yttrium gold antimonide (Y₄Au₃Sb) in I4/mmm was studied in HSE12s, where its volume equals 24 Å³/atom.
Experimentally, C13H11Br2N2Sb (Cm) has a volume of 12.23 Å³/atom (120 K, diffraction). Within r²SCAN, C₁₃H₁₁Br₂N₂Sb in Cm is found to have a volume of 13 Å³/atom.